{"formula": "Ga2Al2AsP3", "sg": "Fmm2", "xc": "PBEsol", "volume [Å³/atom]": 21}
{"formula": "anatase HfO2", "sg": "I41/amd", "xc": "revPBE", "volume [Å³/atom]": 15, "experimental value": "HfO2 (P21/c): volume = 11.53 Å³/atom (diffraction)"}
{"formula": "TaSi3C2Ge2", "sg": "Cmm2", "case": "at 5 GPa", "xc": "r2SCAN", "volume [Å³/atom]": 15}
{"formula": "PbCd5S2Se4", "sg": "Cm", "case": "-0.75% uniaxial strain along [010]", "xc": "PBEsol", "volume [Å³/atom]": 28}
{"formula": "ZnTe", "sg": "F-43m", "case": "-4.5% uniaxial strain along [110]", "xc": "PBE", "volume [Å³/atom]": 29, "experimental value": "unstrained ZnTe (F-43m): volume = 28.08 Å³/atom (diffraction)"}
{"formula": "WTeO6", "sg": "P4/mmm", "case": "under an applied pressure of 3 GPa", "xc": "PBEsol", "remark": "doubtful", "volume [Å³/atom]": 14}
{"formula": "TaWMo2C4", "sg": "P-6m2", "xc": "PBE", "volume [Å³/atom]": 12}
{"formula": "Pt2CuAl", "sg": "P4/mmm", "case": "+3% uniaxial strain along [110]", "xc": "LDA", "volume [Å³/atom]": 14}
{"formula": "Ba2TiSnO6", "sg": "P4mm", "case": "ε_biax = -1% in the (001) plane", "xc": "PBE", "volume [Å³/atom]": 14}
{"formula": "Co3PdSi4", "sg": "R3", "xc": "GFN1-xTB (tight binding)", "volume [Å³/atom]": 12}
{"formula": "Sn2ZrTiO6", "sg": "Pmm2", "case": "uniaxial strain ∥ [010]: +3%", "xc": "PBEsol", "volume [Å³/atom]": 14}
{"formula": "MgZnSiO4", "sg": "Imma", "case": "uniaxial strain ∥ [010]: -1.2%", "xc": "r2SCAN", "volume [Å³/atom]": 9}
{"formula": "MnFe3", "sg": "Cmmm", "xc": "MEAM (force field)", "volume [Å³/atom]": 12}
{"formula": "baddeleyite-type TiO2", "xc": "PET-MAD-S 1.6 (machine-learned potential)", "volume [Å³/atom]": 10, "experimental value": "volume = 8.68 Å³/atom (diffraction)"}
{"formula": "TiNbO4", "sg": "I-4m2", "case": "uniaxial strain ∥ [100]: -0.75%", "xc": "PBE", "volume [Å³/atom]": 13}
{"formula": "SnSi2", "sg": "Imm2", "xc": "LDA", "volume [Å³/atom]": 24}
{"formula": "hexagonal LiIO3", "xc": "PBE", "volume [Å³/atom]": 14, "experimental value": "volume = 13.44 Å³/atom (diffraction)"}
{"formula": "Al3As2Sb", "sg": "P3m1", "xc": "PBE", "volume [Å³/atom]": 26}
{"formula": "γ-Si3N4", "sg": "Fd-3m", "xc": "PET-OMAD-S (machine-learned potential)", "volume [Å³/atom]": 8, "experimental value": "Si3N4 (P63/m): volume = 10.39 Å³/atom (200 K, diffraction)"}
{"formula": "Sr2SnTiO6", "sg": "Pmm2", "xc": "LDA", "volume [Å³/atom]": 12}
{"formula": "ordered PbS0.375Se0.625", "sg": "C2/m", "xc": "PET-MAD-S 1.6 (machine-learned potential)", "volume [Å³/atom]": 28}
{"formula": "In2S3", "sg": "R-3c", "case": "-1% biaxial strain in the (10-10) plane", "xc": "PET-OMat-S+D3(BJ) (machine-learned potential)", "volume [Å³/atom]": 22, "experimental value": "unstrained In2S3 (R-3c): volume = 21.83 Å³/atom (diffraction)"}
{"formula": "Mo3CrN4", "sg": "P-6m2", "case": "ε_biax = +0.8% in the (0001) plane", "xc": "SevenNet-0 (machine-learned potential)", "volume [Å³/atom]": 10}
{"formula": "ordered HgTe0.5S0.5", "sg": "R-3m", "xc": "LDA", "volume [Å³/atom]": 23}